We ran r2SCAN+rVV10 on ordered In0.5Al0.5SiSe3 in P4/mbm, #127 and found that its enthalpy of formation is -0.6 eV per atom. Measurements on WO3 (P21/c) find a formation enthalpy of -842.9 kJ/mol, or -2.184 eV/atom. When WO3 in P41212 is calculated with r2SCAN+U, the enthalpy of formation is -2.2 eV per atom.